We ran r2SCAN meta-GGA on Mg<sub>6</sub>La<sub>5</sub>Ca (Cmmm, orthorhombic) and found that its average volume per atom is 32 Å^3/atom. When C25H28N2O12S2 (P1) is calculated with r2SCAN+rVV10, the average volume per atom is 10 Å^3/atom. We ran r2SCAN+U on Np<sub>3</sub>HgK<sub>4</sub>O<sub>12</sub> (Im-3m, cubic) and found that its average volume per atom is 16 Å^3/atom. When Cd<sub>2</sub>SrCs<sub>3</sub>F<sub>9</sub> (P-3m1, trigonal) is calculated with r2SCAN meta-GGA, the average volume per atom is 19 Å^3/atom. We ran r2SCAN+rVV10 on MgSb<sub>3</sub> (Cmcm, orthorhombic) and found that its average volume per atom is 28 Å^3/atom. We ran r2SCAN meta-GGA on SrGaSnH (P3m1) and found that its average volume per atom is 22 Å^3/atom. In experiments on it, the volume is 22.59 Å³/atom (diffraction). We ran r2SCAN meta-GGA on Sc3CuO (Pm-3m) and found that its average volume per atom is 16 Å^3/atom. When USc<sub>3</sub>Rb<sub>3</sub>Te<sub>8</sub> (R-3m, rhombohedral) is calculated with r2SCAN+rVV10, the average volume per atom is 36 Å^3/atom.